{"formula": "Ga2RhRu", "sg": "P4/mmm, No. 123", "xc": "DFT-HSE06", "Θ_D (elastic) [K]": 450.5}
{"formula": "LuNaAs2O7", "sg": "C2, No. 5", "xc": "DFT-PBEsol", "Θ_D (elastic) [K]": 370.5}
{"formula": "MgLu2Ag", "sg": "Fm-3m", "xc": "DFT-PBEsol", "Θ_D (elastic) [K]": 200.7}
{"formula": "RhLiSe2", "sg": "R-3m, No. 166", "xc": "DFT-HSE06", "Θ_D (elastic) [K]": 268.8}
{"formula": "Sc2InAl3N6", "sg": "P-3m1", "xc": "DFT-PBEsol", "Θ_D (elastic) [K]": 833.2}
{"formula": "Gd6TeO12", "sg": "R-3, No. 148", "xc": "DFT-PBEsol", "Θ_D (elastic) [K]": 403.9}
{"formula": "MgSr2Ba", "sg": "P4/mmm, No. 123", "xc": "DFT-HSE06", "Θ_D (elastic) [K]": 147.1}
{"formula": "Ga3AlP2Sb2", "sg": "P3m1", "xc": "DFT-PBEsol", "Θ_D (elastic) [K]": 314.5}
{"formula": "ScNbSe4", "sg": "P2/c", "xc": "DFT-PBEsol", "Θ_D (elastic) [K]": 288.3}
{"formula": "SnNiGe", "sg": "F-43m, No. 216", "xc": "optPBE-vdW", "Θ_D (elastic) [K]": 222.6}
{"formula": "ordered LaSb0.2P0.8", "sg": "Immm, No. 71", "xc": "DFT-PBEsol", "Θ_D (elastic) [K]": 297.7}
{"formula": "Ni2Nb", "sg": "P6/mmm, No. 191", "xc": "DFT-HSE06", "Θ_D (elastic) [K]": 220.4}
{"formula": "ordered HgS0.75Se0.25", "sg": "I4/mmm, No. 139", "xc": "vdW-DF-C09", "Θ_D (elastic) [K]": 198.9}
{"formula": "IrTiGe", "sg": "P-6m2, No. 187", "xc": "DFT-HSE06", "Θ_D (elastic) [K]": 373.0, "expt.": "IrTiGe (Pnma): Debye temperature = 399 K (polycrystal, calorimetric, T^3 term of low-temperature specific heat)"}
{"formula": "MgCsAs", "sg": "P4/nmm, No. 129", "xc": "BEEF-vdW", "Θ_D (elastic) [K]": 190.4}
{"formula": "AgKB2O4", "sg": "Cm, No. 8", "xc": "MACE-MPA-0 (machine-learned potential)", "Θ_D (elastic) [K]": 273.0}